{"formula": "BeAlNi₂", "sg": "Fm-3m, cubic", "xc": "PBE", "E_form [eV/atom]": -0.49}
{"formula": "C15 CaPt2", "sg": "Fd-3m", "xc": "revPBE", "E_form [eV/atom]": -0.89}
{"formula": "In3W", "sg": "Fm-3m", "xc": "PET-MAD-S 1.6 (machine-learned potential)", "E_form [eV/atom]": 0.87}
{"formula": "α-alane (aluminum trihydride)", "xc": "MS2", "remark": "doubtful: it includes the strain energy of another functional's geometry", "E_form [eV/atom]": -0.13, "observed": "formation enthalpy -2.7 kcal/mol (298 K)"}
{"formula": "3C-SiC", "sg": "F-43m", "xc": "r²SCAN", "remark": "doubtful: it includes the strain energy of another functional's geometry", "E_form [eV/atom]": -0.36, "observed": "formation enthalpy -65.3 kJ/mol (cubic, beta, 298.15 K)"}
{"formula": "half-Heusler TiNiGe", "sg": "F-43m", "xc": "PBE", "E_form [eV/atom]": -0.69}
{"formula": "SrZn5", "sg": "P6/mmm", "xc": "r²SCAN", "E_form [eV/atom]": -0.23}
{"formula": "NaNCO", "sg": "R3m, rhombohedral", "xc": "SevenNet-l3i5 (machine-learned potential)", "E_form [eV/atom]": -1.01, "observed": "formation enthalpy -405 kJ/mol (298.15 K, critically evaluated thermochemical data)"}
{"formula": "TiMo2Al", "sg": "P4/mmm", "xc": "PET-OMAD-S (machine-learned potential)", "E_form [eV/atom]": -0.07}
{"formula": "HgMgBi", "sg": "P4/nmm, tetragonal", "xc": "PBEsol", "E_form [eV/atom]": -0.14}
{"formula": "K2MgCl4", "sg": "I4/mmm", "xc": "PBEsol", "E_form [eV/atom]": -1.98}
{"formula": "WC-type niobium(III) nitride", "xc": "r²SCAN", "E_form [eV/atom]": -1.33, "observed": "NbN (hexagonal): formation enthalpy -56.8 kcal/mol, or -1.23 eV/atom"}
{"formula": "AuPdIn", "sg": "F-43m, cubic", "xc": "PBEsol", "E_form [eV/atom]": -0.11}
{"formula": "In₂AlAsSb₂", "sg": "I-4m2, tetragonal", "xc": "LDA", "E_form [eV/atom]": -0.16}
{"formula": "ZrVSi₂", "sg": "P4/mmm, tetragonal", "xc": "r²SCAN", "E_form [eV/atom]": -0.21}
{"formula": "ordered SnSb₀.₇₅As₀.₂₅", "sg": "Pm-3m, cubic", "xc": "PBEsol", "E_form [eV/atom]": -0.02}